Calculated properties

Formula  Symmetry  Case  Method  Result  experimental value
In4PAs3  R3m  -  GFN1-xTB (tight binding)  average volume per atom 27.7 Å³ per atom  -
InGaSSe  -  isolated sheet, under an in-plane biaxial strain of +0.5%  DFT-PBE  hole effective mass (harmonic mean over directions) 0.312 m0; elastic strain energy 0.231 meV/atom; average in-plane stress σ$_{2D}$ (+ tensile, − compressive) 0.377 N/m  -
orthorhombic Ru$_{2}$GeSi  Pmn2$_{1}$, No. 31  -  DFT (LDA)  density of states within about 0.2 eV of the Fermi energy 0.706 states/eV per atom  -
cubic perovskite lead metastannate  -  at the lattice parameters of CaSnO$_{3}$  DFT-PBEsol  computed energy gap 1.99 eV  unstrained PbSnO3 (Fd-3m): band gap = 2.8 eV (powder, UV-vis diffuse reflectance)
cubic Ga$_{2}$NAs  F$\bar{4}$3m, No. 216  -  PET-MAD-S 1.6 (machine-learned potential)  average volume per atom 17.0 Å³ per atom  -
orthorhombic bismuth selenobromide (BiSeBr)  Pnma, No. 62  under uniaxial strain of +1.6% in the [100] direction  HSE06@PBE  computed energy gap 2.08 eV  unstrained BiSeBr (Pnma): optical gap = 1.54 eV (light polarised E perpendicular to c)
WC-type chromium monocarbide  -  -  DFT-PBEsol  average volume per atom 8.1 Å³ per atom  -
trigonal Cd$_{5}$HgZn$_{2}$Se$_{8}$  P3m1, No. 156  under uniaxial strain of -2% in the [0001] direction  Stillinger-Weber (force field)  elastic strain energy 2.659 meV/atom; stress along the uniaxial loading direction (positive for tension) -1.615 GPa  -
B7N6Sb  I-4m2  -  DFT-PBEsol  formation energy -0.80 eV/atom  -
α-manganese bismuth  -  -  optB88-vdW  magnetic moment 1.71 μB/atom  saturation moment per atom = 1.98 μB (low-temperature phase)
tetragonal Cs$_{2}$LiAsI$_{6}$  P4/mmm, No. 123  under biaxial strain of +1% in the (001) plane  DFT-PBEsol  average volume per atom 39.4 Å³ per atom  -
rhombohedral LaBiFe$_{2}$O$_{6}$  R3, No. 146  ferromagnetic (0001) planes stacked antiferromagnetically  DFT-PBEsol  average volume per atom 11.9 Å³ per atom  -